Computed values

DFT (r2SCAN) run on La2O2Te (space group P-3m1), no spin finished: atomic volume = 22.7 Å³/atom; vs expt.: La2O2Te (I4/mmm): volume 22.13 Å³/atom (diffraction)
r2SCAN+rVV10 run on Na2LiAlF6 (space group P2_1/c, No. 14) finished: atomic volume = 10.1 Å³/atom; vs expt.: volume 10.65 Å³/atom (diffraction)
DFT (r2SCAN) run on BaMnN2 (space group Cmce, No. 64) finished: atomic volume = 16.1 Å³/atom
r2SCAN+rVV10 run on MgGeP2 (space group I-42d) finished: atomic volume = 21.9 Å³/atom
DFT (r2SCAN) run on ZnZrF6 (space group Fm-3m) finished: atomic volume = 16.3 Å³/atom
r2SCAN+rVV10 run on U2AsSe (space group C2/c) finished: atomic volume = 24.9 Å³/atom
DFT (r2SCAN) run on TlLaF6 (space group C2, No. 5) finished: atomic volume = 13.0 Å³/atom
DFT (r2SCAN) run on La3Sn2Si (space group C2/c) finished: atomic volume = 30.2 Å³/atom
PBE0 run on Lu4B2O9 (space group P2_1/c, No. 14) finished: atomic volume = 11.3 Å³/atom
DFT (r2SCAN) run on Fe2(NH3)2S3 (space group C2, No. 5) finished: atomic volume = 14.9 Å³/atom
DFT (r2SCAN) run on keatite (silicon dioxide) finished: atomic volume = 13.6 Å³/atom; vs expt.: volume 13.34 Å³/atom (diffraction)
DFT (r2SCAN) run on KFeSe2 (space group Pna2_1, No. 33) finished: atomic volume = 28.9 Å³/atom
DFT (r2SCAN) run on Na2VTeO6 (space group P21/c) finished: atomic volume = 10.7 Å³/atom
r2SCAN+U run on Ba2CoMnO6 (space group P2/c, No. 13) finished: atomic volume = 13.5 Å³/atom
DFT (r2SCAN) run on ScIrH (space group P4/mmm) finished: atomic volume = 12.0 Å³/atom
r2SCAN+rVV10 run on Li2FeN2 (space group Ibam), no spin finished: atomic volume = 9.5 Å³/atom
DFT-PBE run on RbNaSe (space group Pnma) finished: atomic volume = 31.1 Å³/atom
r2SCAN+rVV10 run on La4Cu3Sb5As3 (space group Pmm2, No. 25) finished: atomic volume = 24.4 Å³/atom
DFT (r2SCAN) run on V3Ru2Ir4Ga3 (space group Imm2, No. 44) finished: atomic volume = 13.8 Å³/atom
DFT-PBE run on HfZrCo4 (space group F-43m, No. 216) finished: atomic volume = 13.6 Å³/atom
DFT (r2SCAN) run on Sr3Fe2TiO9 (space group P4/mmm, No. 123) finished: atomic volume = 11.5 Å³/atom
DFT (r2SCAN) run on Fe8H (space group I-4m2, No. 119) finished: atomic volume = 10.7 Å³/atom
DFT (r2SCAN) run on Li11Pt5 (space group Pm-3m, No. 221) finished: atomic volume = 13.2 Å³/atom
DFT (r2SCAN) run on Sr2Ac2Fe4O11 (space group P4/mmm, No. 123) finished: atomic volume = 13.0 Å³/atom
DFT (r2SCAN) run on Ca3YBN4 (space group C2/m) finished: atomic volume = 14.7 Å³/atom
DFT-PBE run on tungsten diselenide (WSe2) (space group R3m, No. 160) finished: atomic volume = 24.6 Å³/atom; vs expt.: WSe2 (P63/mmc): volume 20.26 Å³/atom (diffraction)
DFT (r2SCAN) run on boron oxyfluoride (BOF) (space group Pmn2_1, No. 31) finished: atomic volume = 9.1 Å³/atom
r2SCAN+rVV10 run on Tl2Hg3Se4 (space group C222) finished: atomic volume = 28.1 Å³/atom; vs expt.: Tl2Hg3Se4 (C2/c): volume 27.26 Å³/atom (293 K, diffraction)
DFT (r2SCAN) run on CaCdS2 (space group P3m1, No. 156) finished: atomic volume = 24.7 Å³/atom
DFT (r2SCAN) run on Ba2Fe2O5 (space group Pbam) finished: atomic volume = 14.2 Å³/atom
DFT (r2SCAN) run on TaNbOs (space group Cmmm, No. 65) finished: atomic volume = 16.5 Å³/atom
hybrid DFT (HSE06) run on HgZn2F6 (space group C2/m, No. 12) finished: atomic volume = 14.0 Å³/atom